DFT results

| Compound | Space group | System | Method | Remark | Result | measured |
|---|---|---|---|---|---|---|
| AuLaSb | #194 | - | DFT (PBEsol) | - | V/N 26 Å^3/atom | volume = 26.13 Å³/atom (295 K, diffraction) |
| ZnAu2PdY4 | #166 | +2% strain along the [11-20] axis, no transverse cell relaxation | DFT (PBEsol) | - | density of states within about 0.2 eV of the Fermi energy 0.611 states/eV per atom; strain energy 3.553 meV atom⁻¹; applied uniaxial stress (σ > 0 for tension) 2.543 GPa | - |
| Co4Ir3 | #160 | +2% strain along the [1-100] axis, no transverse cell relaxation | r2SCAN meta-GGA | - | density of states within about 0.2 eV of the Fermi energy 0.961 states/eV per atom; spin polarisation of the electronic states near the Fermi level -41.58 %; largest local spin magnetic moment μ_spin 2.046 μ_B | - |
| Al6Se5S | #156 | (0001) biaxial strain, ε = +3% | HSE06+D3 | - | V/N 26 Å^3/atom | - |
| Lu2Si2O7 | C2/m | at 4.5 GPa | r2SCAN meta-GGA | - | V/N 12 Å^3/atom | Lu2Si2O7 (C2/m) at ambient pressure: volume = 12.51 Å³/atom (293 K, diffraction) |
| Al7Cu4Co | #35 | pressure: 16 GPa | BLYP | - | calculated E_gap 0.0 eV | - |
| Ni2Pt3Fe | #65 | - | SevenNet-0 (machine-learned potential) | - | lowest optical phonon frequency at Γ (imaginary shown as negative) 76.69 cm⁻¹ | - |
| krypton | #225 | pressure: 1.5 GPa | HSE06+BSE | - | Eb (lowest direct exciton) 1.309 eV; lowest bright exciton energy 7.495 eV; refractive index at λ = 589 nm from the Bethe–Salpeter equation 1.605 | Kr (solid, Fm-3m) at ambient pressure: exciton binding energy = 1.5 eV (single crystal, n=1 Frenkel exciton), refractive index = 1.367 (at 589 nm, 67 K) |
| CSi4 | #141 | - | HSEsol | - | density of states within about 0.2 eV of the Fermi energy 0.047 states/eV per atom | - |
| C12H8AuN5O3 | #5 | (001) biaxial strain, ε = -0.75% | PET-OMat-S+D3(BJ) (machine-learned potential) | - | strain energy 0.204 meV atom⁻¹; mean in-plane stress (negative in compression) -0.303 GPa | - |
| MoY2Sr3O9 | #164 | - | HSE06 hybrid DFT | - | calculated direct gap Eg,dir 3.277 eV | - |
| SnPt2Cr | #225 | - | HSE06 hybrid DFT | not the ground state | calculated E_gap 0.0 eV | - |
| Cu2CdSiS4 | I-42m | - | r2SCAN meta-GGA | - | V/N 19 Å^3/atom | Cu2CdSiS4 (Pmn21): volume = 19.24 Å³/atom (diffraction) |
| Ga2In2P3As | #6 | - | r2SCAN+rVV10 | - | directional harmonic mean hole mass ⟨1/mh*⟩⁻¹ 0.170 m_e | - |
| Hg3Ni6V2Ta | #65 | - | r2SCAN meta-GGA | - | calculated density 12.20 g/cc; mean NN distance 2.519 Å; a-axis lattice constant 4.305 Å; unit-cell edge length b 12.90 Å; c lattice constant 6.062 Å; average nearest-neighbor distance at the 12-coordinate Hg site 2.872 Å | - |
| Al2Au2Ba | #139 | pressure: 0.5 GPa | DFT (PBEsol) | - | calculated E_gap 0.0 eV | - |
| Y2LaO4 | #63 | (001) biaxial strain, ε = +0.75% | r2SCAN meta-GGA | doubtful: the average over energy may be far from the value at the Fermi level itself, and can even change the other way | density of states within about 0.4 eV of the Fermi energy 0.233 states/eV per atom | - |
| AlCo8NbTi2 | #69 | (001) biaxial strain, ε = +1% | r2SCAN meta-GGA | - | density of states within about 0.4 eV of the Fermi energy 0.890 states/eV per atom; strain energy 2.529 meV atom⁻¹; mean in-plane stress (negative in compression) 3.376 GPa | - |
| TiGa4O8 | #12 | - | DFT (PBEsol) | - | V/N 11 Å^3/atom | - |
| manganese | #225 | pressure: 10 GPa | r2SCAN meta-GGA | doubtful: it includes the strain energy of another functional's geometry | enthalpy with the P63/mmc phase taken as zero 17.33 meV atom⁻¹ | - |
| WNb2TaS8 | #187 | - | GFN1-xTB (tight binding) | doubtful: it relaxed to a cell whose proportions differ from the given one's by over 8%; without LO-TO splitting | highest-frequency Γ mode without LO–TO splitting 435 cm⁻¹ | - |
| chalcopyrite lithium indium diselenide | #122 | - | WC | - | calculated direct gap Eg,dir 1.558 eV | LiInSe2 (Pna21): band gap = 2.86 eV |
| CO2 | Pbcn | - | r2SCAN+D3(BJ) | doubtful | directional harmonic mean hole mass ⟨1/mh*⟩⁻¹ 3.274 m_e | - |
| AuIn3Sr4N4 | #107 | (001) biaxial strain, ε = +1.5% | r2SCAN meta-GGA | - | density of states within about 0.4 eV of the Fermi energy 0.352 states/eV per atom; strain energy 3.139 meV atom⁻¹; mean in-plane stress (negative in compression) 1.772 GPa | - |